CHGNet 0.3.0 (machine-learned potential) predicts that rock-salt HgS (space group Fm-3m) has a cell volume per atom of 21.7 A^3/atom. In the lab, HgS (F-43m) shows a volume of 25.05 Å³/atom (diffraction).

DFT (PBE) predicts that Ba4CaZr5O15 (space group Cmmm, #65) (uniaxially strained by +2% along [001]) has a cell volume per atom of 15.1 A^3/atom.